r2SCAN, for the best-conducting or the mean polarisation predicts that tetragonal GeP has a photon energy at which the interband ε2 reaches 1 for the best-conducting or the mean polarization of 1.30 eV and an Epl of the lowest plasmon mode (best-conducting or average polarization) of 18.74 eV.

r²SCAN predicts that the Ba-Mg-Hg compound BaMgHg (P4/nmm) has a magnetic moment of 0.0 μB per atom.

Measurements on CaBr2 (Pnnm) find a density of 3.3 g/cm³ (298 K). rev-vdW-DF2 gives CaCl2-type CaBr2 (Pnnm) a crystallographic density Dx of 3.44 g cm⁻³.

r²SCAN predicts that SrRu4As12 (Im-3) has an enthalpy of formation of -0.5 eV/atom.

rev-vdW-DF2 predicts that potassium strontium fluoride (KSr3F6) (R-3m) has a magnetic moment of 0.0 μB per atom.

r²SCAN predicts that rubidium bismuth chloride (Rb3Bi2Cl9) (P321) has a computed minimum direct band gap of 3.63 eV.

r2SCAN+rVV10 gives Sn3Se2S4 (C2/m) an enthalpy of formation of -0.5 eV/atom.

r²SCAN gives potassium cadmium arsenide (K3Cd4As4) (I4/mmm) a volume per atom of 27 Å³/atom.

r2SCAN+rVV10 predicts that the Rb-Sr-Bi compound RbSrBi (P4/nmm) has a computed bandgap of 1.1 eV.

r2SCAN, of the electrons alone gives LiReO4 (I41/a) an optical refractive index of 1.741 and a refractive index anisotropy (Δn) of 0.056.

r²SCAN predicts that Cu2P2SeS (P2_1) has a high-frequency dielectric constant ε∞ (r2SCAN) of 13.73.

r²SCAN predicts that KCuThSe3 (Cmcm) (remark: without LO-TO splitting) has a highest optical phonon frequency at Γ of 203 1/cm.

PBEsol predicts that LaZrTaO6 (P321) has a piezoelectric coefficient e33 along the direction of its maximum of 0.32 C m⁻², a hydrostatic charge constant (dh) of 0.0 pC/N, a maximum thickness-extensional electromechanical coupling k_t² of 0.2 %, a max. thickness-shear k² of 1.2 %, a maximum effective transverse piezoelectric coefficient e31,f of 0.79 C m⁻² and a maximum energy harvesting figure of merit e31,f²/ε of 2.5 GPa.

r²SCAN predicts that the Sr-Hg-Bi compound SrHg3Bi (P1) has a magnetic moment of 0.0 μB per atom.

Measurements on LiH (NaCl type, Fm-3m) find a formation enthalpy of -91 kJ/mol (298 K). r²SCAN gives lithium hydride (LiH) (P4_2/mnm) an enthalpy of formation of -0.4 eV/atom.

PBE gives yttrium zirconium germanide (Y4ZrGe3) (P-31m) a magnetic moment of 0.0 μB per atom.

r²SCAN gives Lu2AuN2 (I4/mmm) a magnetic moment of 0.0 μB per atom.

r2SCAN+rVV10 gives SrNCl (C2/m) a maximum local magnetic moment of 0.07 μ_B, a μ_0M_s of 0.04 T, a magnitude of the spin polarization at the Fermi level of 43 % and a magnetic energy difference ΔE = E_other − EFM (lowest-energy other order) of 6.8 meV per magnetic atom.

When Na4Al3Ge3O12I (P-43n) is measured, the volume is 16.79 Å³/atom (diffraction). a learned potential, on a structure that the potential relaxed and DFT didn't gives Na4Al3Ge3O12I (P-43n) a mean atomic volume of the structure optimised with a machine-learned potential and not with DFT of 16.59 Å³/atom, an energy of formation ΔEf from a machine-learned interatomic potential at the geometry optimized with that potential rather than DFT of -2.519 eV/atom and an energy relative to competing phases from a machine-learning potential, on a geometry optimized with the potential but not with DFT of -20 meV atom⁻¹.

r²SCAN gives CsHfO(BO3) (P-62m) an enthalpy of formation of -3.0 eV/atom.

r²SCAN predicts that Li3PH(BH4) (Cm) has an enthalpy of formation of -0.4 eV/atom.

r²SCAN predicts that scandium cobalt antimonide (ScCoSb) (Pnma) has an enthalpy of formation of -0.6 eV/atom.

In the lab, Ag2PtBr6 (phase not stated) shows a formation enthalpy of -398 kJ/mol (single crystal, 298 K). r2SCAN+rVV10 gives silver platinum bromide (Ag2PtBr6) (P-31m) an enthalpy of formation of -0.4 eV/atom.

optB86b-vdW gives GaGeSe (P-3m1) an enthalpy of formation of -0.4 eV/atom.